| crystal | symmetry | case | theory | result | expt. |
|---|---|---|---|---|---|
| Na2Au | I4/mcm | W substituting for Na, 1 in 16 | DFT-LDA | lattice parameter a 6.997 Å; unit cell dimension c 5.469 Å; average bond length at the dopant site (15 nearest neighbors) 3.294 Å; ΔV$_{atom}$/V$_{atom}$ -3.705 % | - |
| In$_{2}$Sr | - | slab model of the (10-10) surface, thickness t ≈ 9 Å | GGA-PBEsol | lattice parameter a 5.002 Å; unit-cell edge length b 7.945 Å; average nearest-neighbor distance 3.177 Å; thickness between the outermost atoms 7.571 Å | - |
| cubic AlCo$_{4}$Ti | F-43m | substitutional indium on the aluminum site, substitution level 1/4 | GGA-PBEsol | lattice parameter a 6.554 Å; average bond length at the dopant site (16 nearest neighbors) 2.792 Å; ΔV$_{atom}$/V$_{atom}$ 2.165 % | - |
| rhombohedral GeSi$_{3}$ | R-3m | - | GGA-PBE | lattice parameter a 3.913 Å; unit cell dimension c 38.27 Å | - |
| tetragonal Co$_{6}$MoTa | P4/mmm | - | GGA-PBE | lattice parameter a 3.609 Å; unit cell dimension c 7.222 Å | - |
| orthorhombic PtSn$_{4}$ | Ccce | - | GGA-PBE | lattice parameter a 6.541 Å; unit-cell edge length b 11.59 Å; unit cell dimension c 6.536 Å; ρ 8.980 g cm⁻³; average nearest-neighbor distance 2.835 Å; smallest interatomic separation 2.835 Å | a = 6.426, b = 11.381, c = 6.397 Å (diffraction, on the paper's own axes) |
| hcp Hf | P63/mmc | - | GGA-PBEsol | lattice parameter a 3.164 Å; unit cell dimension c 5.000 Å; ρ 13.67 g cm⁻³; average nearest-neighbor distance 3.097 Å; smallest interatomic separation 3.097 Å | a = 3.188, c = 5.042 Å (HCP), density 13.31 g/cm³ (hexagonal, 298 K) |
| bixbyite In2O3 | Ia-3 | - | GGA-PBEsol | lattice parameter a 10.17 Å | a = 10.117 Å (cubic bixbyite, single crystal, flux-grown) |
| orthorhombic CoNiW$_{2}$ | Pmmm | - | GGA-PBEsol | lattice parameter a 2.645 Å; unit-cell edge length b 3.680 Å; unit cell dimension c 5.277 Å; ρ 15.69 g cm⁻³; average nearest-neighbor distance 2.617 Å; mean W–neighbor distance (12 nearest neighbors) 2.629 Å | - |
| La5YO9 | Cm | N substituting for O (site 1 of 9), 1 in 18 | GGA-PBEsol | lattice parameter a 13.83 Å; unit-cell edge length b 3.836 Å; unit cell dimension c 8.986 Å; average bond length at the dopant site (4 nearest neighbors) 2.458 Å; ΔV$_{atom}$/V$_{atom}$ 0.370 % | - |
| B2 CoTi | Pm-3m | - | GGA-PBE | lattice parameter a 2.985 Å; ρ 6.670 g cm⁻³; average nearest-neighbor distance 2.585 Å; smallest interatomic separation 2.585 Å | a = 2.995 Å (CsCl type) |
| rock-salt PbS | - | - | GGA-PBE | lattice parameter a 6.004 Å; ρ 7.345 g cm⁻³; average nearest-neighbor distance 3.002 Å; smallest interatomic separation 3.002 Å | a = 5.92 Å (NaCl type, 298 K), density 7.597 g/cm³ (galena, 298 K) |
| rhombohedral HfS$_{8}$Sn$_{3}$ | R-3m | substitutional bismuth on the tin site, substitution level 1/6 | r2SCAN meta-GGA | lattice parameter a 7.484 Å; unit cell dimension c 18.06 Å; average bond length at the dopant site (6 nearest neighbors) 2.720 Å; ΔV$_{atom}$/V$_{atom}$ 2.166 % | - |
| GaAlInN3 | P3m1 | C substituting for N (next to 3 Ga and 3 In), 8.33% C | GGA-PBEsol | lattice parameter a 3.045 Å; unit cell dimension c 7.599 Å; average bond length at the dopant site (6 nearest neighbors) 2.206 Å; ΔV$_{atom}$/V$_{atom}$ 0.898 % | - |
| Hf3Ge3N8 | Imm2 | - | GGA-PBE | lattice parameter a 6.002 Å; unit-cell edge length b 6.273 Å; unit cell dimension c 9.092 Å | - |
| monoclinic S$_{2}$Se | C2 | - | PBE+D3(BJ) | lattice parameter a 7.472 Å; unit-cell edge length b 3.991 Å; unit cell dimension c 4.677 Å | - |
| trigonal Cd$_{4}$S$_{3}$Se | P3m1 | substitutional copper on the cadmium site (site 4 of 4), substitution level 1/16 | GGA-PBEsol | lattice parameter a 4.117 Å; unit cell dimension c 13.54 Å; average bond length at the dopant site (4 nearest neighbors) 2.323 Å; ΔV$_{atom}$/V$_{atom}$ -2.257 % | - |
| rhombohedral GeSiSn$_{2}$ | R3m | - | GGA-PBE | lattice parameter a 4.315 Å; unit cell dimension c 21.69 Å | - |
| trigonal NiSc$_{6}$Te$_{2}$ | P31m | substitutional selenium on the tellurium site, substitution level 1/6 | GGA-PBEsol | lattice parameter a 7.646 Å; unit cell dimension c 3.663 Å; average bond length at the dopant site (9 nearest neighbors) 2.920 Å; ΔV$_{atom}$/V$_{atom}$ -1.539 % | - |
| Na3As-type Na$_{3}$Sb | - | substitutional lead on the sodium site (9-fold site), substitution level 1/18 | GGA-PBEsol | lattice parameter a 5.324 Å; unit cell dimension c 9.463 Å; average bond length at the dopant site (9 nearest neighbors) 3.367 Å; ΔV$_{atom}$/V$_{atom}$ 0.796 % | - |
| FeCoNi | I4mm | - | GGA-PBE | lattice parameter a 2.491 Å; unit cell dimension c 10.83 Å | - |
| orthorhombic Al$_{2}$LuO$_{6}$Y | Imm2 | - | GGA-PBE | lattice parameter a 5.238 Å; unit-cell edge length b 7.505 Å; unit cell dimension c 5.250 Å | - |
| CdHg2SeTe2 | P3m1 | - | r2SCAN meta-GGA | lattice parameter a 4.551 Å; unit cell dimension c 11.13 Å; ρ 7.050 g cm⁻³; average nearest-neighbor distance 2.760 Å; smallest interatomic separation 2.690 Å | - |
| delta-MoN | P63mc | C substituting for N (site 2 of 2), 1 in 16 | GGA-PBEsol | lattice parameter a 5.680 Å; unit cell dimension c 5.621 Å; average bond length at the dopant site (6 nearest neighbors) 2.147 Å; ΔV$_{atom}$/V$_{atom}$ 0.212 % | - |